Q: What does DFT-PBE give for orthorhombic Hf1 O5 S1 (Pnma)?
A: The density is 4.239 g/cm³, the mean distance to the nearest neighbour is 1.609 Å, the lattice constant a is 11.69 Å, the lattice constant b is 5.578 Å, the lattice constant c is 6.983 Å and the mean distance from the Hf site to its 6 nearest neighbours is 2.100 Å.

Task: estimate the DFT-PBEsol result for cubic Mn1 Zn1 (Pm-3m).
Answer: density 7.852 g/cm³, mean distance to the nearest neighbour 2.547 Å, lattice constant a 2.941 Å and mean distance from the Mn site to its 8 nearest neighbours 2.547 Å
In the lab, it shows a = 3.07 Å (diffraction).

Q: What does rev-vdW-DF2 give for rhombohedral Bi1 Ge2 Sb1 Se5 (R3m)?
A: The density is 6.127 g/cm³, the mean distance to the nearest neighbour is 2.780 Å, the lattice constant a is 4.013 Å, the lattice constant c is 50.78 Å and the mean distance from the Se site to its first shell of neighbours is 2.884 Å.

Task: estimate the DFT-PBEsol result for PtFe (R-3m) (remark: not the ground state).
Answer: density 15.59 g/cm³, mean distance to the nearest neighbour 2.564 Å, lattice constant a 2.662 Å, lattice constant c 26.13 Å and mean distance from the Pt site to its 12 nearest neighbours 2.716 Å
Experiment gives PtFe (tetraferroplatinum, P4/mmm) a density of 15.07 g/cm³.

Q: What does DFT-PBEsol give for CaCd2ZnO4 (Amm2)?
A: The density is 5.352 g/cm³, the mean distance to the nearest neighbour is 2.077 Å, the lattice constant a is 3.516 Å, the lattice constant b is 7.074 Å, the lattice constant c is 9.836 Å and the mean distance from the Ca site to its 4 nearest neighbours is 2.187 Å.

Task: estimate the DFT-r2SCAN result for hexagonal Ag1 As1 Ca1 (P6_3/mmc).
Answer: density 5.522 g/cm³, mean distance to the nearest neighbour 2.792 Å, lattice constant a 4.459 Å, lattice constant c 7.783 Å and mean distance from the Ca site to its 12 nearest neighbours 3.227 Å

Task: estimate the DFT-PBE result for monoclinic O8 Si1 Sn2 Zr1 (C2/m).
Answer: density 5.859 g/cm³, mean distance to the nearest neighbour 1.923 Å, lattice constant a 9.228 Å, lattice constant b 6.273 Å, lattice constant c 4.747 Å and β of the conventional cell 90.78 °

Q: What does rev-vdW-DF2 give for rhombohedral Al1 C1 Cr1 (R-3m)?
A: The density is 4.848 g/cm³, the mean distance to the nearest neighbour is 2.164 Å, the lattice constant a is 2.600 Å, the lattice constant c is 31.93 Å and the mean distance from the Al site to its 3 nearest neighbours is 2.558 Å.

Task: estimate the DFT-PBEsol result for tetragonal As2 Ca1 Ni2 (I4/mmm).
Answer: density 6.356 g/cm³, mean distance to the nearest neighbour 2.493 Å, lattice constant a 4.036 Å, lattice constant c 9.856 Å and mean distance from the As site to its 5 nearest neighbours 2.384 Å
As measured, it has a = 4.055, c = 9.921 Å (collapsed-tetragonal ThCr2Si2-type, single crystal, 300 K, single-crystal XRD).

Q: What does DFT-PBE give for hexagonal ruthenium monosilicide (RuSi) (P6_3/mmc)?
A: The density is 7.476 g/cm³, the mean distance to the nearest neighbour is 2.434 Å, the lattice constant a is 3.332 Å, the lattice constant c is 5.969 Å and the shortest distance from Ru to another atom is 2.434 Å.
As measured, RuSi (cubic) has a density of 8.3 g/cm³ (from unit cell size, the other of two cubic modifications, X-ray powder diffraction).

Q: What does DFT-PBEsol give for Li4ZrO4 (Cmcm)?
A: The density is 3.189 g/cm³, the mean distance to the nearest neighbour is 1.950 Å, the lattice constant a is 8.166 Å, the lattice constant b is 7.315 Å, the lattice constant c is 6.381 Å and the mean distance from the Zr site to its 4 nearest neighbours is 1.976 Å.
As measured, Li4ZrO4 (monoclinic, Cc) has a density of 3.86 g/cm³.

Task: estimate the rev-vdW-DF2 result for Cr2SeTe (P4mm).
Answer: density 6.384 g/cm³, mean distance to the nearest neighbour 2.473 Å, lattice constant a 3.552 Å, lattice constant c 6.402 Å and mean distance from the Cr site to its 8 nearest neighbours 2.514 Å